Calculated properties

| compound | symmetry | case | theory | remark | result | measured |
|---|---|---|---|---|---|---|
| BaS$_3$ | P$\bar{4}$2$_1$m, No. 113 | - | MACE-MPA-0 (machine-learned potential) | - | cell volume per atom 26.5 Å³ per atom | BaS3 (P21212): volume = 24.16 Å³/atom (diffraction) |
| SrGa2O4 | Pnma | - | hybrid DFT (HSE06) | - | calculated min. direct gap 4.714 eV | - |
| LaRh$_2$Pd$_4$ | I4/mmm, No. 139 | - | MACE-MPA-0 (machine-learned potential) | without LO-TO splitting | highest optical phonon frequency at Γ 177 cm⁻¹ | - |
| α-Sn | - | 0.5 GPa | hybrid DFT (HSE06) | - | calculated band-gap energy 0.00 eV | Sn (α, Fd-3m) at ambient pressure: band gap = 0.0 eV (0 K) |
| Ca$_2$Ti$_2$SnSiO$_{10}$ | C2, No. 5 | - | MACE-MPA-0 (machine-learned potential) | doubtful: the cell and its end members may not have kept one structure | E$_{mix}$ (ref. CaTiSiO$_5$ and CaTiSnO$_5$, both C2/c) 10.00 meV atom⁻¹ | - |
| YCuSe2 | Pnma | - | DFT (PBEsol) | - | effective mass of electrons 0.60 mₑ | - |
| BaPdZn2 | R-3m | - | DFT (r2SCAN) | - | product of resistivity and electron mean free path in the ab plane 12.02 10⁻¹⁶ Ω m²; ρλ product along [001] 35.69 10⁻¹⁶ Ω m² | - |
| Pb2CdI6 | P-31m | -0.75% biaxial strain in the (0001) plane | DD-RSH-CAM | - | calculated band-gap energy 3.67 eV | - |
| MgRuPtAl | F$\bar{4}$3m, No. 216 | - | PET-OMat-S (machine-learned potential) | - | lowest q = 0 optical phonon frequency ν$_{opt}$ (minus sign if imaginary) 159.7 cm⁻¹ | - |
| TiHf$_2$NbC$_4$ | Pmm2, No. 25 | - | MACE-MPA-0 (machine-learned potential) | - | G$_{Hill}$ 191.2 GPa; Young's modulus (Voigt–Reuss–Hill average) 465.2 GPa; Hill-averaged Poisson ratio 0.216; isotropic aggregate V$_P$ 7.396 km/s; shear sound speed (polycrystalline) 4.449 km/s; Debye temperature from elastic constants 644.8 K | - |
| Ba$_3$Sr$_3$AsP$_2$Br$_3$ | Cm, No. 8 | - | DFT (r2SCAN) | - | mean interatomic distance between phosphorus and its 6 nearest neighbouring atoms 3.101 Å; mean interatomic distance between arsenic and its 6 nearest neighbouring atoms 3.148 Å | - |
| CsLiMnTe$_2$ | I$\bar{4}$m2, No. 119 | +1.6% (001) biaxial strain | SevenNet-0 (machine-learned potential) | not the ground state | cell volume per atom 34.4 Å³ per atom | - |